formula, symmetry, system, method, remark, result, experimental value
zinc blende beryllium selenide, -, -, GFN1-xTB (tight binding), -, volume 17 Å³ per atom, -
tetragonal Co2HfSi2, I4/mmm, "(100) surface plane, film thickness 3.7 Å", DFT (PBEsol), -, mean distance to the nearest neighbour 2.303 Å; distance between the film's outermost nuclei 2.499 Å; shortest distance between two atoms 2.206 Å, -
trigonal Cd3S2Se, P3m1, -, DFT (PBE), -, lattice constant a 4.256 Å; lattice constant c 10.44 Å, -
rhombohedral Al2Cu2Rh, R3m, -, r2SCAN+rVV10, -, density of states within about 0.4 eV of the Fermi level 0.443 states/eV per atom, -
monoclinic Ta2TiW3, P2/m, -, DFT (PBE), -, lattice constant a 2.801 Å; lattice constant b 4.538 Å; lattice constant c 7.900 Å; density 15.90 g/cm³; mean distance to the nearest neighbour 2.765 Å; β of the conventional cell 90.48 °, -
trigonal In3PSb2, P3m1, "neutral indium on the antimony site (InSb) (site 1 of 2), 24 atoms per supercell, pure elements as reference", DFT (PBEsol), doubtful: it includes the strain energy of another functional's geometry, formation energy 1.2 eV, -
BAs, P63/mmc, "sheet, 2 layers", rev-vdW-DF2, -, calculated smallest direct gap 0.363 eV, "bulk BAs (zinc blende, F-43m): smallest direct gap = 4.12 eV (300 K, spectroscopic ellipsometry)"
PdSe2, Pa-3, -, DFT (PBE), -, lattice constant a 6.268 Å; density 7.131 g/cm³; mean distance to the nearest neighbour 2.499 Å; shortest distance between two atoms 2.436 Å, "PdSe2 (distorted pyrite-type orthorhombic, Pbca): density = 6.77 g/cm³"
rhombohedral HgSSeZn, R3m, -, DFT (PBE), doubtful: the gap is so narrow that the bands may be inverted, hole mass (harmonic mean over directions) 0.090 m_e, -
tetragonal CoFe2Ni, P4/mmm, "(110) surface plane, film thickness 4.1 Å", DFT (r2SCAN), -, largest spin moment on one atom 3.093 μB, -
ZrGa3, -, "(100) film, about 10 Å thick", DFT (PBE), -, work function 4.2 eV, -
indium phosphide (InP), -, "(110) slab, ca. 12 Å thick, outermost phosphorus exchanged for antimony", HSE06@PBE, -, electron affinity 3.6 eV, -
triclinic KLi4O5Ta, P-1, -, MACE-MPA-0 (machine-learned potential), -, elastic Debye temperature 447.1 K, -
AlB2-type tantalum diboride, -, -, DFT (PBE), doubtful, density of states within about 0.4 eV of the Fermi level 0.319 states/eV per atom, -
Ti3VCN, Imm2, -, DFT (PBE), -, lattice constant a 4.060 Å; lattice constant b 4.233 Å; lattice constant c 8.765 Å; density 4.862 g/cm³; mean distance to the nearest neighbour 2.032 Å; shortest distance between two atoms 2.002 Å, -
cubic SiSn, F-43m, -, DFT (PBEsol), -, lattice constant a 5.992 Å, -
tetragonal NbO6Pb2Ti, P4/mmm, "neutral oxygen self-interstitial (O_i), 30 atoms per supercell, pure elements as reference", DFT (PBEsol), -, formation energy -1.8 eV, -
C54 TiGe2, Fddd, "(100) surface, 5.1 Å film", DFT (PBE), -, density of states within about 0.2 eV of the Fermi level 0.503 states/eV per atom, -
monoclinic AlGa4P3Sb2, Cm, -, PET-OMAD-S+D3(BJ) (machine-learned potential), -, volume 22 Å³ per atom, -
tetragonal gamma-lithium aluminum oxide, -, "substitutional cobalt impurity at the aluminum site (CoAl), on 1 of 8 sublattice sites", DFT (LDA), doubtful: it includes the strain energy of another functional's geometry, substitution energy 6.8 eV, -
monoclinic C7GeSi8, Pm, -, DFT (PBE), -, density 3.264 g/cm³; mean distance to the nearest neighbour 1.873 Å; lattice constant a 5.703 Å; lattice constant b 3.154 Å; lattice constant c 10.79 Å; β of the conventional cell 90.25 °, -
PbSb2O6-type SrSb2O6, P-31m, "neutral Sb interstitial, 27-atom cell, from the pure elements", DFT (r2SCAN), doubtful: it includes the strain energy of another functional's geometry, formation energy 3.9 eV, -
orthorhombic indium(I) bromide (InBr), Cmcm, "substitutional sulfur impurity at the bromine site (SBr), on 1 of 12 sublattice sites", PET-MAD-S 1.6 (machine-learned potential), -, substitution energy 0.9 eV, -
orthorhombic perovskite calcium hafnate, -, -, DFT (LDA), -, density 7.279 g/cm³; mean distance to the nearest neighbour 2.103 Å; lattice constant a 5.662 Å; lattice constant b 7.849 Å; lattice constant c 5.473 Å; mean distance from Hf to its 6 nearest neighbours 2.058 Å, "a = 5.733, b = 7.98, c = 5.57 Å (powder, X-ray diffraction, on the paper's own axes)"
trigonal MgO2Zn, P3m1, "(11-20) surface plane, film thickness 4.9 Å", DFT (LDA), doubtful: it includes the strain energy of another functional's geometry, surface energy 1.5 J/m², -
orthorhombic AuLa, Cmcm, "(010) surface plane, film thickness 17.0 Å", DFT (PBE), -, density of states within about 0.2 eV of the Fermi level 0.923 states/eV per atom, -
WMoS2Se2, P3m1, "neutral Mo vacancy, 24-atom cell, from the pure elements", optB86b-vdW, doubtful: it includes the strain energy of another functional's geometry, formation energy 5.6 eV, -
As4Se3S3, -, sheet, HSEsol, -, calculated band gap 2.8 eV, -
tetragonal AlAs2Ga2Sb, I-4m2, "(100) surface plane, film thickness 8.2 Å", DFT (r2SCAN), -, mean distance to the nearest neighbour 2.475 Å; distance between the film's outermost nuclei 6.767 Å; shortest distance between two atoms 2.420 Å, -
monoclinic Ge3Si5, Pm, -, DFT (PBE), -, lattice constant a 6.822 Å; lattice constant b 3.949 Å; lattice constant c 6.827 Å, -
monoclinic SiSn9, Cm, "neutral tin monovacancy (VSn) (site 7 of 9), 30-atom simulation cell", DFT (r2SCAN), -, density of states within about 0.4 eV of the Fermi level 0.279 states/eV per atom, -
InGaAl4N6, P3m1, "C substituting for N (site 4 of 6), 1 in 18", HSEsol, -, calculated widest gap near the Fermi level 2.013 eV; calculated gap between filled and empty levels 0.000 eV; net spin moment of the cell 0.997 μB; largest spin moment on one atom 0.283 μB, -